At the rSCAN level, Li3In (I4/mmm) shows a DOS near EF (about ±0.2 eV) of 0.349 states/eV per atom and a mean Fermi velocity ⟨vF⟩ of 7.802 10⁵ m/s.
At the PBE level, Pt2Si3 (#194) (-1% [1-100] uniaxial strain) shows a DOS near EF (about ±0.2 eV) of 0.307 states/eV per atom, a strain energy per atom of 0.454 meV/atom and a tension-positive uniaxial stress of -0.922 GPa.
At the PBE level, LiAg3 (#139) shows a DOS near EF (about ±0.2 eV) of 0.289 states/eV per atom and a mean Fermi velocity ⟨vF⟩ of 10.84 10⁵ m/s.
According to PBEsol, CoNiB2 (P21/m) (-0.8% uniaxial strain along [001]) (remark: doubtful: the average over energy may be far from the value at the Fermi level itself, and can even change the other way) has a DOS near EF (about ±0.2 eV) of 0.463 states/eV per atom.
According to r2SCAN, CoPd (#187) has a DOS near EF (about ±0.2 eV) of 0.896 states/eV per atom, a mean Fermi velocity ⟨vF⟩ of 3.723 10⁵ m/s, a spin polarization near EF of -72.53 % and a largest local spin magnetic moment μ_spin of 2.095 μ_B. In experiments on CoPd (alloy, Fm-3m), the ordered moment is 2 μB (for Co, neutron diffuse scattering).
According to SCAN, LaCu2 (#191) has a DOS near EF (about ±0.2 eV) of 0.587 states/eV per atom and a mean Fermi velocity ⟨vF⟩ of 5.703 10⁵ m/s.
According to PW91, MgPdF4 (Cmmm) has a DOS near EF (about ±0.2 eV) of 0.888 states/eV per atom.
According to SCAN, BiSbTe4 (#187) has a DOS near EF (about ±0.2 eV) of 0.676 states/eV per atom.
According to PBE+D3(BJ), HfZrVN3 (#156) (constrained to the HfZrTiN3 lattice) has a DOS near EF (about ±0.2 eV) of 0.521 states/eV per atom.
According to r2SCAN, CoPdTe4 (P2/m) (-0.8% biaxial strain in the (001) plane) has a DOS near EF (about ±0.2 eV) of 0.338 states/eV per atom.
According to PBE, CoAu3AgCd3 (#99) has a DOS near EF (about ±0.2 eV) of 0.557 states/eV per atom, a spin polarization near EF of -47.57 % and a largest local spin magnetic moment μ_spin of 1.506 μ_B.
At the PBE level, Sr2AuSbS4 (#47) (under 1.5 GPa pressure) shows a DOS near EF (about ±0.2 eV) of 0.104 states/eV per atom.
At the PBEsol level, CdBi2O6 (#12) (remark: doubtful) shows a DOS near EF (about ±0.2 eV) of 0.060 states/eV per atom.
At the PBE level, Ta2W3 (#69) shows a DOS near EF (about ±0.2 eV) of 0.580 states/eV per atom.
At the LAK level, MnNi2 (#139) (remark: not the ground state) shows a DOS near EF (about ±0.2 eV) of 0.508 states/eV per atom, a mean Fermi velocity ⟨vF⟩ of 5.006 10⁵ m/s and a spin polarization near EF of -38.90 %.
According to RPBE, Co2PtSi6 (#71) has a DOS near EF (about ±0.2 eV) of 0.281 states/eV per atom.